Simulation summary

When IrNiTbAs₂ (P4/nmm) is calculated with r²SCAN, the density is 11.22 g/cm³, the E_compound − E_competing phases is 60 meV/atom and the DOS at the Fermi level is 0.26 per eV per atom.
When BeZnHg₂S₄ (I4̄) is calculated with r²SCAN, the K0 is 72 GPa.
We ran r²SCAN+D4 on CuTe (copper(II) telluride) (P3̄m1) and found that its formation energy per atom is -0.05 eV/atom. As measured, CuTe (Pmmn) has a formation enthalpy of -23.5 kJ/mol, or -0.122 eV per atom (give or take 0.016, at 298 K, from the electromotive force of cells).
When H at an interstitial site in ordered HfGe₀.₅Si₁.₅ (Amm2) is calculated with r²SCAN, the binding energy for single-H insertion is -1.05 eV, the volume change on inserting one H atom is 3.8 Å^3 and the M_tot(host cell + one H atom) − M_tot(host cell) is 0.00 Bohr magnetons.
We ran r²SCAN on B₄AsP₃ (Pmn2₁) and found that its K0 is 163 GPa.
We ran r²SCAN with the RPA's correction on Au₅Ca (P6/mmm) and found that its average E_f of a set of vacancies after RPA correction is 0.94 eV.
When ScGeS₃ (R3̄) is calculated with HSE, the calculated Eg^dir is 2.14 eV and the calculated Eg^SOC is 2.02 eV.
We ran HSE on B7AsP6 (R3m) and found that its calculated band-gap energy is 1.36 eV.
We ran GGA-PBEsol on the AlCuPt₄ (111) surface (Cmmm) and found that its workfunction is 5.01 eV.
We ran an estimate of Ce³⁺'s light (r²SCAN+U ΔSCF and a learned potential's force constants) on Li₂SrSiO₄ (lithium strontium orthosilicate) (P3₁21) and found that its predicted Stokes shift ΔS of the Ce³⁺ activator is 0.26 eV and its estimated PL linewidth of each Ce(III) doublet component at T = 300 K is 217 meV.
When ZrZnS (P4/nmm) is calculated with HSE, the atomic volume is 17.8 Å^3/atom.
When Bi₂SiO₅ (bismuth metasilicate) (Cmc2₁) is calculated with r²SCAN, the DOS effective mass of electrons mde is 0.67 m_0, the hole density-of-states effective mass is 2.12 m_0, the minimum energy separation to the next conduction band for states near the CBM is 0.92 eV, the minimum directional electron effective mass is 0.37 m_0, the effective electron mass mn* in the direction of largest mass is 3.23 m_0 and the energy of the lowest opposite-spin conduction state above the conduction band minimum is 0.00 eV.